DFT results

MACE-MPA-0 (machine-learned potential) predicts that V₃Mn₃Sn₂ [Pm] (at 2.5 GPa) has a mean atomic volume of 15 Å3/atom.
PBEsol predicts that Pd₂Ge [P6₃/mmc] (at 6 GPa) has a mean atomic volume of 14 Å3/atom.
r²SCAN predicts that SnSiO₄ [P2₁/c] (under biaxial strain of +2.4% in the (001) plane) has a mean atomic volume of 10 Å3/atom.
PBE+D3(BJ) predicts that Si₃P₄ [P6₃/m] (at 0.5 GPa) has a mean atomic volume of 21 Å3/atom.
PBE gives HfTa2Nb2C5 [R-3m] (-1.5% biaxial strain in the (0001) plane) a mean atomic volume of 11 Å3/atom.
PBEsol gives Mg₄NSbBr₂ [I4̄m2] a mean atomic volume of 21 Å3/atom.
PBE predicts that Ta₃SbS₁₀ [P4mm] has a mean atomic volume of 39 Å3/atom.
LDA gives TlTi₅Se₈ [C2/m] (at 1 GPa) a mean atomic volume of 20 Å3/atom. In experiments on TlTi5Se8 (C2/m) at ambient pressure, the volume is 21.22 Å³/atom (diffraction).